Computed values

Q: What does HSE06 give for wurtzite-structure Al₀.₇₅Sc₀.₂₅N with 8.33% of its cation sites occupied by B (stress-free, one quasi-random Al32Sc12B4N48 cell) (remark: not checked against measurements)?
A: The unit-cell dimension a is 3.208 Å and the c-axis lattice constant is 4.955 Å.

Task: estimate the LDA result for beryllium-doped anatase TiO₂ (8 f.u. cell, 1 Ti → Be, 1 additional Be inserted interstitially) (lowest arrangement found, stress-free, space group P1, the ideal anatase cell's axes a ≤ b) (remark: not checked against measurements).
Answer: length of lattice vector a 3.735 Å, lattice parameter b 3.758 Å, c lattice parameter 9.418 Å, formula-unit volume 33.04 Å³ and max. cell-angle deviation from 90° 0.8 deg

Q: What does LDA give for polar orthorhombic (Pca21) HfO2 with Ce on 6.25% of the cation sites ((001) film at 0% biaxial strain, one quasi-random Hf30Ce2O64 cell) (remark: not checked against measurements)?
A: The unit-cell dimension a is 5.200 Å, the lattice constant b is 5.006 Å and the c-axis lattice constant is 5.027 Å.

Task: estimate the r2SCAN+rVV10 result for zinc blende AlN with Zn on 25% of the cation sites and Ti on 25% of the cation sites (stress-free, one quasi-random Al24Zn12Ti12N48 cell) (remark: not checked against measurements).
Answer: unit-cell dimension a 4.471 Å

Q: What does HSE06 give for Zr-alloyed polar Pca2₁ HfO₂ with Zr on 75% of cation sites (stress-free, one quasi-random Zr24Hf8O64 cell)?
A: The unit-cell dimension a is 5.262 Å, the lattice constant b is 5.051 Å and the c-axis lattice constant is 5.078 Å.

Q: What does r2SCAN+rVV10 give for the 180° wall between polar domains on the (101̄0) plane of wurtzite Al₀.₅₈₃In₀.₄₁₇N (the zigzag inversion boundary IDB*, one random arrangement of 216 sites)?
A: The a-axis lattice constant of the single-domain state is 3.276 Å and the single-domain lattice parameter c is 5.289 Å.

Q: What does PBEsol give for yttrium-doped Hf₀.₅Zr₀.₅O₂ in the polar Pca2_1 phase, Y on 12.5% of cation sites with compensating V_O on 3.12% of O sites ((001) film at +2% biaxial strain, one quasi-random Hf14Zr14Y4O62 cell) (remark: not checked against measurements)?
A: The unit-cell dimension a is 5.350 Å, the lattice constant b is 5.174 Å and the c-axis lattice constant is 5.056 Å.

Q: What does PBEsol give for layered hexagonal GaN alloyed with Mg and Zr (25% and 25% of the cation sublattice, respectively), flat layers imposed (stress-free, one quasi-random Ga24Mg12Zr12N48 cell) (remark: not checked against measurements)?
A: The unit-cell dimension a is 3.508 Å and the c-axis lattice constant is 4.548 Å.

In the lab, HfNi (Cmcm) shows a = 3.22, b = 9.82, c = 4.12 Å (cell quoted from ICSD entry 638689, on the paper's own axes).
Task: estimate the r2SCAN result for CrB-type HfNi (axes a < c < b).
Answer: length of lattice vector a 3.213 Å, lattice parameter b 9.829 Å and c lattice constant 4.049 Å

Task: estimate the r2SCAN+rVV10 result for Sr-site-substituted SrTiO₃ in the perovskite structure (3 Ba per 4 f.u.) (lowest arrangement found, (110) film at -2% biaxial strain, space group Pmm2, pseudocubic axes a ≤ b) (remark: not checked against measurements; for one orientation of the dopants).
Answer: length of lattice vector a 3.965 Å, lattice parameter b 3.965 Å, c lattice parameter 3.899 Å, formula-unit volume 61.26 Å³, average bond angle at anions shared by neighboring octahedra 173.8 deg and max. cell-angle deviation from 90° 1.9 deg

Q: What does PBEsol give for layered hexagonal phase of GaN with a scandium cation fraction of 8.33%, constrained to stay flat (clamped to the wurtzite phase's (0001) plane at +1% biaxial strain, one quasi-random Ga44Sc4N48 cell) (remark: not checked against measurements)?
A: The unit-cell dimension a is 3.242 Å and the c-axis lattice constant is 4.921 Å.

Q: What does r2SCAN+rVV10 give for Ga-doped anatase TiO₂ with 2 Ga on the Ti sublattice and 2 H at interstitial sites per 8 f.u. (lowest arrangement found, stress-free, space group P21, the ideal anatase cell's axes a ≤ b) (remark: not checked against measurements)?
A: The length of lattice vector a is 3.745 Å, the lattice parameter b is 3.745 Å, the c lattice parameter is 9.683 Å, the formula-unit volume is 33.94 Å³ and the max. cell-angle deviation from 90° is 0.4 deg.

Experimentally, HfRh3 (Pm-3m) has a = 3.912 Å (experimental value quoted from earlier work).
Q: What does PBEsol give for HfRh₃ [Pm3̄m, #221]?
A: The length of lattice vector a is 3.895 Å.

Q: What does PBEsol give for Ti-site-substituted BaTiO₃ in the perovskite structure (1 Sn per 8 f.u.) (stress-free, space group R3m, pseudocubic axes a ≤ b ≤ c) (remark: not checked against measurements)?
A: The length of lattice vector a is 4.008 Å, the lattice parameter b is 4.008 Å, the c lattice parameter is 4.008 Å, the formula-unit volume is 64.38 Å³, the average bond angle at anions shared by neighboring octahedra is 173.3 deg and the max. cell-angle deviation from 90° is 0.1 deg.

Q: What does PBEsol give for samarium-doped ZrO₂ in the polar Pca2_1 phase, Sm on 6.25% of cation sites with compensating V_O on 1.56% of O sites (stress-free, one quasi-random Zr30Sm2O63 cell) (remark: not checked against measurements)?
A: The unit-cell dimension a is 5.275 Å, the lattice constant b is 5.071 Å and the c-axis lattice constant is 5.106 Å.

Task: estimate the HSE06 result for wurtzite-type Al₀.₇₅Sc₀.₂₅N doped with calcium on 4.17% of the cation sites and oxygen on 4.17% of the anion sites (stress-free, one quasi-random Al34Sc12Ca2N46O2 cell) (remark: not checked against measurements).
Answer: unit-cell dimension a 3.248 Å and c-axis lattice constant 5.008 Å